Simulation summary

crystal & symmetry & system & experiment & theory & remark & result \\
\hline
CoFe4NiPt6 & P4/mmm, #123 & superlattice period 2 + 2 & - & r²SCAN & - & net magnetic moment μ 1.49 Bohr magnetons per atom \\
FeIrTi2 & Fm-3m, #225 & - & - & r²SCAN & - & D(E) averaged from about 0.4 eV below to about 0.4 eV above EF 0.501 states/eV per atom; near-EF spin polarization 43.68 %; maximum spin magnetic moment on a single atom 1.782 Bohr magnetons \\
As2CCs2 & C2/m, #12 & - & - & HSE & doubtful & directionally averaged hole effective mass (harmonic mean) 1.085 m_e \\
Co2GeHfSi & I4mm, #107 & superlattice period 1 + 1 & - & GGA-PBEsol & - & D(E) averaged from about 0.4 eV below to about 0.4 eV above EF 0.608 states/eV per atom \\
CdTi2 & I4/mmm, #139 & - & - & mBEEF & doubtful: it includes the strain energy of another functional's geometry & formation enthalpy -0.10 eV per atom \\
post-perovskite magnesium metagermanate & - & - & MgGeO3 (C2/c): volume = 10.88 Å³/atom (293 K, diffraction) & SevenNet-0 (machine-learned potential) & - & volume 9.4 Å3/atom \\
SSeSn2 & Pm, #6 & superlattice period 1 + 1 & - & HSE & - & theoretical band gap Eg 0.63 eV \\
LaCoInGaBi & Pmmm & 1 + 1 superlattice & - & r²SCAN & - & bulk modulus 70 GPa \\